First-principles data

[MS-B86bl] Mo₇W (R3̄m, no. 166): density of states within about 0.4 eV of the Fermi level = 0.632 states/eV per atom
[PBEsol+DMFT] MnTiSb (P4/nmm, no. 129), (100)-oriented surface, 6.1 Å slab: largest lasting moment of a d shell in the paramagnet = 1.550 μB, largest instantaneous moment of a d shell = 2.414 μB, mass enhancement of the quasiparticles = 2.236
[SevenNet-0 (machine-learned potential)] Cu₂La₂O₅ (C2/m, no. 12): volume = 14.3 Å³/atom; vs expt.: Cu2La2O5 (Pbam): volume 12.44 Å³/atom (10 K, diffraction)
[PET-OMAD-S (machine-learned potential)] SnPt₄ (C2/c, no. 15), neutral platinum-on-tin antisite, in the platinum-rich limit, using a cell of 30 atoms (remark: doubtful: it relaxed to a cell whose proportions differ from the given one's by over 8%): defect formation energy = 0.76 eV
[r2SCAN meta-GGA] Al₂AsN (Cm, no. 8): median energy of the optical transitions = 5.457 eV, energy of mixing from AlN and AlAs in the P63mc structure = 238.6 meV/atom
[BEEF-vdW] Cu₇Pt₅ (C2/m, no. 12) (remark: doubtful: it includes the strain energy of another functional's geometry): energy of formation = -0.10 eV/atom
[SOGGA] GaPd₆Ba₂As (R3̄m, no. 166): density of states within about 0.4 eV of the Fermi level = 0.365 states/eV per atom
[HISS] Ti4Mo (I4/m), (100) surface, 3.6 Å film: density of states within about 0.2 eV of the Fermi level = 0.955 states/eV per atom